Calculated properties

Q: What does PBE+D3(BJ) give for Mo₄SSe₇ in Pm (-1.2% strain applied along the [100] axis)?
A: The lattice constant a is 5.575 Å, the lattice constant b is 3.268 Å, the lattice constant c is 12.67 Å, the density is 6.968 g/cm³, the mean distance to the nearest neighbour is 2.486 Å and the shortest distance from Se to its first shell of neighbours is 2.512 Å.

Q: What does HSEsol give for TiSiO4 in Cmmm?
A: The calculated band gap is 2.59 eV.

Task: estimate the PET-OMat-S (machine-learned potential) result for TaSi₄C₅ in R3m.
Answer: bulk modulus 201 GPa

Q: What does DFT (PBE) give for Al₄P₃Sb in R3m (-2% strain applied along the [0001] axis)?
A: The lattice constant a is 4.030 Å, the lattice constant c is 38.72 Å, the density is 2.950 g/cm³, the mean distance to the nearest neighbour is 2.396 Å, the shortest distance from Al to its first shell of neighbours is 2.356 Å and the longest distance from Al to its first shell of neighbours is 2.641 Å.

Task: estimate the DFT (PBEsol) result for MoRu2Al in Fm-3m (at 6 GPa).
Answer: lattice constant a 6.012 Å, density 9.935 g/cm³, mean distance to the nearest neighbour 2.603 Å, shortest distance from Ru to its first shell of neighbours 2.603 Å, longest distance from Ru to its first shell of neighbours 2.603 Å and change in volume -2.123 %

Q: What does DFT (PBE) give for Cu₇Ni in Cmmm?
A: The volume is 11.9 Å³ per atom.

Q: What does PET-MAD-S 1.6 (machine-learned potential) give for CsTlTiF6 in P3m1?
A: The formation energy is -3.30 eV per atom.

Q: What does PET-OMAD-S (machine-learned potential) give for GeSi₂ in P-3m1?
A: The elastic constant C44 is 41.68 GPa.

Task: estimate the DFT (PBEsol) result for CdSnSi2O7 in C2 (-1.5% biaxial strain in the (001) plane).
Answer: electron effective mass 0.36 electron masses

Q: What does DFT (r2SCAN) give for NbZr₃C₄ in Pm-3m?
A: The volume is 12.6 Å³ per atom.

Task: estimate the DFT (LDA) result for Pb₂Cu₅O₆ in P-31m.
Answer: volume 12.8 Å³ per atom

Q: What does SevenNet-0 (machine-learned potential) give for Hf₂Ta₃C₅ in C2/m?
A: The formation energy is -0.82 eV per atom.

Task: estimate the PET-OMat-S (machine-learned potential) result for HgCs₂Cl₄ in P2₁ (+1.6% biaxial strain parallel to (010)).
Answer: volume 41.4 Å³ per atom
Measurements on unstrained HgCs2Cl4 (Pnma) find a volume of 35.14 Å³/atom (diffraction).

Q: What does DFT (PBE) give for Al₂Pt in I4/mmm?
A: The formation energy is -0.72 eV per atom.
Experiment gives Al2Pt (Fm-3m) a formation enthalpy of -252 kJ/mol (quoted from the de Boer and Pretorius compilations).

Q: What does DFT (PBEsol) give for cubic Laves phase Co₂Lu?
A: The magnetic moment is 0.59 μB per atom.

Q: What does PBE+U give for Gd2RhSi3 in P63/mmc?
A: The magnetic moment is 0.00 μB per atom.

Q: What does PET-OMAD-S (machine-learned potential) give for NbSiC2 in P3m1?
A: The lowest optical phonon at the zone centre (negative if imaginary) is 52.60 cm⁻¹.

Task: estimate the HSE06@PBE result for a two-dimensional crystal of GeSe.
Answer: calculated smallest direct gap 1.250 eV

Task: estimate the PET-OMAD-S (machine-learned potential) result for Ti3P-type Ta₃Si.
Answer: volume 16.5 Å³ per atom

Q: What does DFT (LDA) give for ZrHf₂SiO₈ in Amm2 (with the lattice vectors of Hf₂ZrTiO₈)?
A: The mean distance to the nearest neighbour is 1.928 Å and the mean distance from the Si site to its 4 nearest neighbours is 1.842 Å.

Q: What does PBE+D4 give for 4H-ZnS (P63mc (form 1) before relaxation)?
A: The calculated smallest direct gap is 2.215 eV.
When it is measured, the band gap is 3.85 eV (4H).

Q: What does DFT (PBEsol) give for GaInN2 in C2/m?
A: The calculated smallest direct gap is 0.566 eV.
In the lab, In0.5Ga0.5N (alloy, wurtzite, P63mc) shows a band gap of 1.75 eV (film, 295 K, optical absorption).

Q: What does PBE+D3(BJ) give for MoW₃S₈ in P-6m2?
A: The lowest optical phonon at the zone centre (negative if imaginary) is 20.45 cm⁻¹.

Q: What does GFN1-xTB (tight binding) give for SiSn in R3m?
A: The volume is 27.1 Å³ per atom.

Q: What does optB88-vdW give for RuCo in Cmcm (remark: doubtful)?
A: The mean Fermi velocity is 2.465 10⁵ m/s.

Task: estimate the DFT (PBEsol) result for a two-dimensional crystal of Sb₂SeTe₂ (+1.5% equibiaxial in-plane strain) (remark: without LO-TO splitting).
Answer: highest zone-center phonon 179 cm⁻¹

Q: What does GFN1-xTB (tight binding) give for MoSSe in P-6m2 (+0.75% biaxial strain parallel to (0001)) (remark: doubtful: it relaxed to a cell whose proportions differ from the given one's by over 8%)?
A: The energy relative to the unstrained cell is 1.128 meV/atom and the mean in-plane stress, positive in tension is 1.242 GPa.

Task: estimate the DFT (PBE) result for Ti₂LaKO₆ in P4/mmm.
Answer: lattice constant a 3.933 Å, lattice constant c 7.886 Å, density 5.032 g/cm³, mean distance to the nearest neighbour 2.115 Å, shortest distance from La to its first shell of neighbours 2.669 Å and longest distance from La to its first shell of neighbours 2.781 Å

Q: What does HSEsol give for GeSnO₄ in P6₃mc?
A: The calculated band gap is 4.01 eV.

Q: What does DFT (PBEsol) give for TaAlO₄ in Cmc2₁?
A: The density is 6.351 g/cm³, the mean distance to the nearest neighbour is 1.838 Å, the lattice constant a is 3.618 Å, the lattice constant b is 15.93 Å, the lattice constant c is 4.933 Å and the mean distance from the Al site to its 7 nearest neighbours is 2.215 Å.
As measured, TaAlO4 (alumotantite, Pbcn) has a density of 7.47 g/cm³.

Q: What does GFN1-xTB (tight binding) give for SnSi₄C₅ in P3m1 (+0.8% biaxial strain parallel to (0001))?
A: The energy relative to the unstrained cell is 2.272 meV/atom and the mean in-plane stress, positive in tension is 3.850 GPa.

Task: estimate the DFT (r2SCAN) result for InGa5As5Sb in P3m1 (+1.2% biaxial strain in the (0001) plane).
Answer: energy relative to the unstrained cell 3.144 meV/atom and mean in-plane stress, positive in tension 1.752 GPa